Computed values

When ZnTe (zinc telluride) (space group I4/m, no. 87) is calculated with HSE06, the calculated Eg (direct) is 2.040 eV. In the lab, ZnTe (F-43m) shows a band gap of 2.26 eV.

When HgCdSeTe (space group P3m1) (-1.2% uniaxial strain along [1-100]) is calculated with r²SCAN, the calculated band gap Eg is 0.00 eV.

When Pt5PdS12 (space group C2/m, no. 12) is calculated with r2SCAN+D3(BJ), the cell volume per atom is 19.1 Å^3/atom.

When Fe3Cu (space group Cmcm, no. 63) is calculated with r2SCAN+rVV10, the net magnetization is 2.06 μB per atom.

When ZrIr2Si (space group Cmcm, no. 63) ((010)-plane biaxial strain: -2.25%) is calculated with PET-OMat-S (machine-learned potential), the cell volume per atom is 15.4 Å^3/atom.

When Mg2Cd5S5Se2 (space group R3m, no. 160) is calculated with HISS, the calculated band gap Eg is 1.29 eV.

When tetragonal bismuthyl bromide (space group P4/nmm, no. 129) ((001)-plane biaxial strain: -4.5%) is calculated with HSE06+D3, the calculated band gap Eg is 3.64 eV. Experimentally, BiOBr (P4/nmm) has a band gap of 2.63 eV (undoped, solvothermal microspheres).

We ran vdW-DF2 on Zr3O (space group R-3c, no. 167) (+3% biaxial strain parallel to (11-20), zero out-of-plane strain) and found that its D(E) averaged from about 0.2 eV below to about 0.2 eV above EF is 0.535 states/eV per atom, its elastic strain energy is 26.77 meV/atom and its direction-averaged in-plane stress σip (positive for tension) is 7.051 GPa.